Calculated properties

crystal, space group, case, theory, volume [Å³/atom], experimental value
SnHgSeTe, Pm, -, PET-OMat-S (machine-learned potential), 29.2, -
TiTaSe2Te2, P3m1, -, DFT-LDA, 23.1, -
CuSe, Cmcm, +0.8% biaxial strain in the (001) plane, PET-OMAD-S (machine-learned potential), 19.2, unstrained CuSe (P63/mmc): volume 19.31 Å³/atom (diffraction)
SnCs2GeBr6, P4/mmm, -, PET-MAD-S 1.6 (machine-learned potential), 36.9, -
cubic ZrBaO3, Pm-3m, -, DFT-LDA, 14.4, volume 14.73 Å³/atom (diffraction)
Ga4Te3Se, P-6m2, -, r²SCAN+D3(BJ), 29.0, -
NbSbCl, R3m, -, DFT-LDA, 22.1, -
AlB3N4, Imm2, at 1.5 GPa, GFN1-xTB (tight binding), 10.4, -
In2AsSb, R3m, -1% uniaxial strain along [1-100], DFT (PBEsol), 31.3, -
SnTaSe4, P-3m1, -, PBE+D3(BJ), 23.3, -
Pd2Ge, Pnma, -, DFT (PBEsol), 14.9, -
Ge3Sn2SiN8, Pm, -, DFT (PBEsol), 13.3, -
CGeSi14, P-42m, -, GFN1-xTB (tight binding), 20.5, -
TaBiSr2O6, P4/mmm, -, DFT (r2SCAN), 15.3, -
rocksalt MgS, Fm-3m, -, DFT (PBE), 17.9, volume 17.61 Å³/atom (diffraction)
AlIr2Ti, P4/mmm, -, DFT (PBE), 14.5, -
Ge4SSe3, Pm, -, rev-vdW-DF2, 22.8, -
In8PAs7, R3, +0.75% uniaxial strain along [1-100], DFT (PBE), 26.7, -
B3P2Sb, P3m1, -, DFT (PBE), 13.9, -
high quartz (SiO2), -, -2% uniaxial strain along [11-20], non-SCC DFTB (tight binding), 12.9, unstrained SiO2 (P6222): volume 13.23 Å³/atom (diffraction)
HfTi2Sr3O9, P4/mmm, -, MACE-MPA-0 (machine-learned potential), 12.9, -
HgPbSSe, Pmm2, -, PET-OMat-S (machine-learned potential), 33.5, -
Mg2Cd3O5, Imm2, -, DFT-LDA, 14.0, -
GeSi3O8, C2, -1.5% biaxial strain in the (001) plane, PET-OMat-S+D3(BJ) (machine-learned potential), 13.6, -
Ga3InTeSe3, P3m1, +3% uniaxial strain along [11-20], r²SCAN+D4, 27.8, -
GeBi2S2Te2, Imm2, -, PET-OMat-S (machine-learned potential), 34.3, -
AgRh, Cmmm, -, DFT (PBEsol), 15.1, -
2H-NbSe2, -, -, r²SCAN+rVV10, 22.5, volume 21.44 Å³/atom (diffraction)
VZr3CN3, Amm2, -, DFT (PBE), 11.6, -
SnGe, R-3m, -, DFT (r2SCAN), 29.1, -
layered hexagonal AlN, -, at 10 GPa, DFT (PBEsol), 9.4, AlN (P63mc) at ambient pressure: volume 10.43 Å³/atom (diffraction)
AlGa2P3, Cc, -, GFN1-xTB (tight binding), 22.1, -